L12 LuPd3
functional: SevenNet-0 (machine-learned potential)
volume: 17.1 Å³/atom
measured: volume 16.35 Å³/atom (diffraction)

hexagonal AsBr2RbSn2 in P-6m2, hexagonal
functional: LAK
volume: 34.2 Å³/atom